| Formula | Symmetry | Method | Result | lab value |
|---|---|---|---|---|
| AlB2-type MnB2 | P6/mmm, hexagonal | SCAN | unit-cell parameter a 3.000 Å; cell length c 3.009 Å | a = 3.008 Å (C32) |
| cubic BaF2 | - | LDA | unit-cell parameter a 6.045 Å | a = 6.2 Å |
| defect chalcopyrite ZnGa2S4 | I-4 | LDA | unit-cell parameter a 5.189 Å; cell length c 10.225 Å | a = 5.274, c = 10.44 Å (defect chalcopyrite, 298 K, structure uncertain) |
| fcc Al | - | r2SCAN | unit-cell parameter a 3.987 Å | a = 4.05 Å (fcc, 298 K, X-ray diffraction) |